RuScGe (P-62m, No. 189) was studied in r2SCAN, where its density equals 7.51 g cm⁻³, its energy above the convex hull of competing phases equals -119 meV/atom, its atomization energy per atom equals 5.58 eV atom⁻¹ and its N(E<sub>F</sub>) equals 0.28 per eV per atom.
Be<sub>2</sub>Ni<sub>4</sub>H (P4/mmm, No. 123) was studied in PBEsol, where its heat of formation equals -0.32 eV atom⁻¹.
Within HSE06, SnHgTl<sub>2</sub>S<sub>4</sub> (I-42m, No. 121) is found to have a magnetization M of 0.00 μB/atom.
Within r²SCAN+D4, SbPS4 (C2) is found to have an average volume per atom of 24.3 A^3/atom. Measurements on SbPS4 (P-1) find a volume of 25.58 Å³/atom (293 K, diffraction).
In<sub>2</sub>Mg<sub>2</sub>Te<sub>5</sub> (P-3m1, No. 164) was studied in r2SCAN, where its calculated Kane energy at the minimum direct band gap equals 1.09 eV and its calculated absorption onset relative to the band gap equals 0.49 eV.
Pb<sub>4</sub>Pd<sub>3</sub>Cs (R-3m, No. 166) was studied in a learned potential, which relaxed it where DFT didn't, where its volume of the structure optimised with an ML potential alone equals 30.70 A^3/atom, its MLIP formation energy of the MLIP-relaxed structure equals -0.208 eV atom⁻¹ and its energy above hull after MLIP-only relaxation equals 99 meV/atom.
Within r²SCAN+rVV10, Cd<sub>2</sub>CaSb<sub>2</sub> (P6<sub>3</sub>/mmc, No. 194) is found to have a heat of formation of -0.52 eV atom⁻¹.
Within r2SCAN, ZnC2 (P-6m2) (wavelength: 633, thickness: 10) is found to have a C* of 21, a solar absorptance of a flat surface of 51 %, a light transmittance τ<sub>v</sub> of a layer of thickness 10 nm under daylight illumination of 56 %, a photon-energy span of the hyperbolic band of 1.19 eV and a reflectance difference between polarizations at 633 nm of 5 points.
Within r2SCAN, AlSc<sub>2</sub>Si<sub>2</sub> (P4/mbm, No. 127) is found to have a magnetization M of 0.00 μB/atom.
Within PBEsol, Sn<sub>3</sub>Li (F-43m, No. 216) (compare: mixture) is found to have a volume calculated with the PBEsol functional of 28.46 A^3/atom and an energy of formation ΔE<sub>f</sub> (GGA-PBEsol) of -0.104 eV atom⁻¹.
Within r2SCAN, PtNaAs (P2<sub>1</sub>3, No. 198) is found to have a density of 7.25 g cm⁻³, an energy above the convex hull of competing phases of 59 meV/atom, an atomization energy per atom of 3.76 eV atom⁻¹ and a N(E<sub>F</sub>) of 0.189 per eV per atom.
Within r2SCAN, PdLi (I4<sub>1</sub>/amd, No. 141) is found to have a density of 6.84 g cm⁻³, an energy above the convex hull of competing phases of 84 meV/atom, an atomization energy per atom of 3.17 eV atom⁻¹ and a N(E<sub>F</sub>) of 0.35 per eV per atom.
defect chalcopyrite cadmium indium telluride was studied in r²SCAN+rVV10, where its modulus of volume elasticity equals 28 GPa, its elastic shear modulus equals 15 GPa and its E equals 38 GPa.
Within r2SCAN, LuPb<sub>2</sub>SbO<sub>6</sub> (R3, No. 146) is found to have an electron effective mass of 0.44 m0.
IrLi<sub>5</sub>Ge<sub>2</sub> (P-4m2, No. 115) was studied in PET-MAD, harmonic, on a structure that the potential relaxed and DFT didn't, where its MLIP-predicted lowest ω<sub>opt</sub>(Γ) (< 0 if imaginary) equals 79 cm⁻¹, its MLIP highest zone-center phonon frequency without the non-analytical correction equals 448 cm⁻¹, its phonon ω<sub>min</sub> over cell-doubling q (ML potential, < 0 if imaginary) equals 37 cm⁻¹, its most negative phonon frequency (MLIP, 0 if no imaginary modes) equals 0 cm⁻¹, its maximum phonon frequency (machine-learning potential) equals 464 cm⁻¹ and its mean phonon frequency ⟨ω⟩ (MLIP) equals 256 cm⁻¹.
Within r2SCAN, Pd<sub>2</sub>TeCl<sub>2</sub> (Ibam, No. 72) is found to have an optical dielectric constant of 8.70.